DFT results

With DFT-r2SCAN, we obtain for BaPb$_{2}$BrF$_{5}$ (P4/nmm, tetragonal) a formation enthalpy of -2.9 eV per atom. With r2SCAN+rVV10, we obtain for CsCoSnO$_{4}$ (Pmmn, orthorhombic) a formation enthalpy of -1.7 eV per atom. With r2SCAN+U, we obtain for BiCoO$_{3}$ (P2$_{1}$/c, monoclinic) a formation enthalpy of -1.2 eV per atom. Calculations on LiMoP$_{2}$O$_{7}$ (C2, monoclinic) with r2SCAN+U yield a formation enthalpy of -2.4 eV per atom. Calculations on K3AgCu2O6 (P-1) with r2SCAN+rVV10 yield a formation enthalpy of -1.1 eV per atom. Calculations on CaMgRh3Si (R-3m) with DFT-r2SCAN yield a formation enthalpy of -0.7 eV per atom. Calculations on YPaBr8 (I-4) with r2SCAN+rVV10 yield a formation enthalpy of -1.8 eV per atom. With DFT-PBE, we obtain for GaV$_{4}$S$_{8}$ (F$\bar{4}$3m, cubic) a formation enthalpy of -0.9 eV per atom. With DFT-r2SCAN, we obtain for VMoAs$_{2}$ (P6$_{3}$/mmc, hexagonal) a formation enthalpy of -0.4 eV per atom. Calculations on LaMnFeP$_{2}$ (I$\bar{4}$m2, tetragonal) with DFT-r2SCAN yield a formation enthalpy of -1.0 eV per atom. With LAK, we obtain for Rb2LiP (Cmcm) a formation enthalpy of -0.5 eV per atom. With r2SCAN+U, we obtain for FeS$_{2}$O$_{6}$F$_{2}$ (C2, monoclinic) a formation enthalpy of -1.7 eV per atom. In experiments on Cs2S (Pnma), the formation enthalpy is -360 kJ/mol (298 K). With HSE06+D3, we obtain for Cs$_{2}$S (P6$_{3}$/mmc, hexagonal) a formation enthalpy of -1.0 eV per atom. Experimentally, Bi2Ge2Te5 (P-3m1) has a formation enthalpy of -210 kJ/mol (powder, 298 K, EMF of concentration cells). With r2SCAN+D4, we obtain for Bi2Ge2Te5 (P3m1) a formation enthalpy of -0.1 eV per atom. With r2SCAN+rVV10, we obtain for EuLuCuTe$_{3}$ (Cmcm, orthorhombic) a formation enthalpy of -1.3 eV per atom. With DFT-r2SCAN, we obtain for FePd$_{2}$Te (I4/mmm, tetragonal) a formation enthalpy of 0.0 eV per atom.